Computed values

| Compound | Symmetry | Case | measured | Theory | Remark | Result |
|---|---|---|---|---|---|---|
| scandium monoselenide (ScSe) | P-3m1, No. 164 | biaxial ε∥ = +1%, (0001) plane | unstrained ScSe (Fm-3m): volume 20.09 Å³/atom (diffraction) | PBE+D3(BJ) | - | volume 22.0 Å³ per atom |
| wurtzite boron nitride | - | - | BN (phase not stated): band gap 6.4 eV (300 K, indirect) | hybrid DFT (HSE06) | - | calculated bandgap energy 6.69 eV |
| Mo4SeS7 | Cm, No. 8 | - | - | HSE06@PBE | - | calculated bandgap energy 1.22 eV |
| GeSiN2O | P21 | +2% uniaxial strain along [010] | - | DFT (PBEsol) | - | volume 13.2 Å³ per atom |
| Hf3N2O3 | Cmcm, No. 63 | - | - | optB88-vdW | - | volume 14.1 Å³ per atom |
| γ-silver monoiodide | - | - | band gap 2.8 eV (zincblende) | PBEsol+D3 | - | calculated direct gap Eg,dir 1.204 eV |
| Mn4InAlB4 | Cmmm, No. 65 | spin-restricted | - | DFT (PBEsol) | - | a 2.848 Å; lattice constant b 11.86 Å; length of lattice vector c 5.674 Å; mass density 7.013 g cm⁻³; mean distance to the closest neighbouring atom 2.021 Å |
| rock-salt lutetium monobismuthide | - | - | - | DFT (r2SCAN) | - | volume 29.9 Å³ per atom |
| Rb3Cr2F9 | P63/mmc | - | - | DFT (r2SCAN) | - | calculated Eg sampled on the k-grid (possibly larger than the full-zone gap, set to 0 when less than 0.1 eV) 3.25 eV |
| Pd5AgSn2 | Amm2, No. 38 | external pressure of 5 GPa | - | DFT (PBEsol) | - | DOS within ~0.2 eV of EF 0.361 states/eV per atom |
| Au2AlSn | P-6m2 | -0.75% uniaxial strain along [0001] | - | WC | - | DOS within ~0.2 eV of EF 0.285 states/eV per atom; average Fermi velocity 10.73 10⁵ m/s |
| ZrSiC2 | R3m, No. 160 | biaxial ε∥ = +2.4%, (0001) plane | - | LDA (VWN) | - | calculated direct gap Eg,dir 1.060 eV |
| zinc gallium sulfide (ZnGa2S4) | I-4, No. 82 | constrained to the ZnGa2Se4 lattice | - | DFT-LDA | - | conduction-band effective mass 0.19 m₀ |
| Li2PdH2 | I4/mmm | - | - | WC | - | calculated bandgap energy 0.00 eV |
| KLaTi2O6 | P4/mmm | -2.4% biaxial strain in the (001) plane | - | DFT (PBEsol) | - | out-of-plane strain normal to (001) 1.919 % |
| CoNi4Cu5 | P-6m2 | -3% biaxial strain in the (0001) plane | - | DFT (PBEsol) | - | magnetization M 0.15 μB/atom |
| GeSi11 | P3m1, No. 156 | - | - | GFN1-xTB (tight binding) | - | lowest optical phonon frequency at Γ (imaginary shown as negative) 55.39 cm^-1 |
| Fe2CoNiB2 | Fmm2 | - | - | DFT (PBE) | - | a 4.210 Å; lattice constant b 7.038 Å; length of lattice vector c 7.244 Å; mass density 7.765 g cm⁻³; mean distance to the closest neighbouring atom 2.139 Å |
| K2O6BrCl | R3m, No. 160 | uniaxial ε_[1-100] = +3.6%, ε⊥ = 0 | - | HSEsol | - | calculated direct gap Eg,dir 5.904 eV |
| Mo2S3Se | - | 2D sheet, -1.2% in-plane biaxial strain | - | PET-OMat-S (machine-learned potential) | - | strain-induced change in total energy 3.923 meV/atom; mean normal membrane stress (tension positive) -1.784 N/m |
| SnSiO4 | P21, No. 4 | +0.75% shear, axes [001] and [010] | - | optB86b-vdW | - | calculated direct gap Eg,dir 3.138 eV |
| In2Ga3P5 | R3m | -2.25% biaxial strain in the (0001) plane | - | PET-OMat-S (machine-learned potential) | - | volume 22.3 Å³ per atom |
| Ti3Mo3Al2C4 | P-3m1 | at 4 GPa | - | DFT (PBE) | doubtful: the average over energy may be far from the value at the Fermi level itself, and can even change the other way | DOS within ~0.4 eV of EF 0.443 states/eV per atom |
| Na2AlBC2 | P-6m2, No. 187 | - | - | DFT (PBEsol) | - | a 3.158 Å; length of lattice vector c 8.667 Å; mass density 2.392 g cm⁻³; mean distance to the closest neighbouring atom 2.126 Å |
| Y3CF5 | P-62m, No. 189 | - | - | GW (G0W0 from PBE) | - | calculated bandgap energy 2.29 eV |
| AgGaSiO4 | I212121, No. 24 | external pressure of 3 GPa | - | DFT-LDA | - | conduction-band effective mass 0.37 m₀ |
| GeSnS2Se2 | - | 2D sheet | - | hybrid DFT (HSE06) | - | E_vac − E_VBM 6.49 eV |
| SnGe4SiN8 | C2/m, No. 12 | biaxial ε∥ = -1.2%, (010) plane | - | DFT (PBE) | - | conduction-band effective mass 0.20 m₀ |
| BiSbTe3 | P3m1, No. 156 | - | - | r²SCAN+D3(BJ) | - | a 4.337 Å; length of lattice vector c 31.11 Å; mass density 7.014 g cm⁻³; mean distance to the closest neighbouring atom 3.064 Å; distance from antimony to the closest atom in its first coordination shell 3.008 Å; maximum first-shell bond length around antimony 3.173 Å |
| Cu2CoSnSe4 | Fmm2 | at 3 GPa | - | DFT (PBEsol) | - | DOS within ~0.4 eV of EF 0.491 states/eV per atom; largest atomic spin magnetic moment 1.690 μB |
| InGaAs2 | Cm, No. 8 | ε_[010] = +0.8%, uniaxial | - | PET-OMat-S (machine-learned potential) | - | volume 26.7 Å³ per atom |
| Be3ZnO4 | Amm2, No. 38 | +3.6% shear, axes [001] and [010] | - | DFT (PBEsol) | - | mean distance to the closest neighbouring atom 1.659 Å; distance from oxygen to the closest atom in its first coordination shell 1.587 Å; maximum first-shell bond length around oxygen 1.951 Å |